Q: What does PET-OMAD-S (machine-learned potential) give for Cu4Zn2Si2Se7S (Pm)?
A: The formation energy from the elements is -0.41 eV/atom.

Q: What does HSE06+D3 give for ordered BeBr1.5I0.5 (Cm)?
A: The computed lowest direct bandgap is 6.191 eV.

Task: estimate the PET-OMat-S (machine-learned potential) result for Ta2CuRuNi2Ga2 (C222).
Answer: G_H 38.33 GPa, Young's modulus (Voigt–Reuss–Hill average) 107.7 GPa, ν (Hill average) 0.405, v_L (polycrystal) 4.544 km s⁻¹, speed of sound (shear waves, polycrystal) 1.820 km s⁻¹ and Debye temperature from elastic constants 254.3 K

Q: What does DFT (PBEsol) give for HfZr2C2 (R-3m) (remark: without LO-TO splitting)?
A: The highest phonon wavenumber at q = 0 (without LO–TO splitting) is 599 cm^-1.

Task: estimate the HSE06 hybrid DFT result for La2AlGaO6 (R-3).
Answer: calculated density 6.925 g/cc, average nearest-neighbour interatomic distance 2.018 Å, unit cell dimension a 5.442 Å, c-axis length 13.20 Å and average nearest-neighbor distance at the 6-coordinate Al site 1.904 Å

Q: What does DFT (PBEsol) give for ordered Sc0.75In0.25N (Pmmm) (-1.2% equibiaxial strain in (010))?
A: The computed lowest direct bandgap is 0.660 eV.

Q: What does HSE06 hybrid DFT give for MoNi5 (P-62m)?
A: The computed bandgap is 0.00 eV.

Task: estimate the AM05 result for Ti5NbC3N3 (P3m1).
Answer: electronic density of states near the Fermi level (within about 0.4 eV) 0.333 states/eV per atom

Q: What does BEEF-vdW give for YPt2Si2 (I4/mmm)?
A: The electronic density of states near the Fermi level (within about 0.2 eV) is 0.560 states/eV per atom.

Task: estimate the WC result for BaSrSn2Te4 (P2/m).
Answer: mean atomic volume 35.7 Å^3/atom

Q: What does r2SCAN meta-GGA give for SnGe3Si6 (Imm2) (-3% biaxial strain in the (100) plane) (remark: doubtful: differences from other cells or methods may come from unequal k-meshes, smearings or other settings; without LO-TO splitting)?
A: The highest phonon wavenumber at q = 0 (without LO–TO splitting) is 510 cm^-1.

Q: What does r2SCAN meta-GGA give for Ag2GeSTe2 (Cmc21) (remark: doubtful: the gap is so narrow that the bands may be inverted)?
A: The hole effective mass m_h* harmonically averaged over directions is 0.736 m_e.

Q: What does r2SCAN meta-GGA give for Th2NSbO (P3m1)?
A: The mean atomic volume is 21.6 Å^3/atom.

Task: estimate the HSE06 hybrid DFT result for B1 ScS (uniaxially strained by -1.5% along [001]).
Answer: computed bandgap 0.00 eV
Measurements on unstrained ScS (Fm-3m) find a band gap of 0 eV (metallic, no gap).

Q: What does DFT (PBEsol) give for NaLi2V3O6 (Cm)?
A: The hole effective mass m_h* harmonically averaged over directions is 0.951 m_e, the G_H is 113.0 GPa, the Young's modulus (Voigt–Reuss–Hill average) is 278.3 GPa, the ν (Hill average) is 0.232 and the v_L (polycrystal) is 8.376 km s⁻¹.

Task: estimate the DSH result for Na2InSbBr6 (R3).
Answer: computed bandgap 3.23 eV